Computed values

With PW91, we obtain for CsCl-type FeCo a mean atomic volume of 12 Å³/atom. When it is measured, the volume is 11.66 Å³/atom (diffraction).
With GFN1-xTB (tight binding), we obtain for ordered Ge₀.₁₂₅Si₀.₈₇₅ (Pmm2) (sheared by +4.5% between the [100] and [010] axes) a strain energy per atom of 4.643 meV/atom and a shearing stress of 1.484 GPa.
Calculations on Al1 As4 B3 (P-43m) with DFT (PBEsol) yield a mean atomic volume of 16 Å³/atom.
With DFT (PBE), we obtain for Mo2 Nb1 Si10 W2 (Fmmm) (biaxially strained by +0.8% in the (100) plane) a density of states within about 0.4 eV of the Fermi energy of 0.215 states/eV per atom.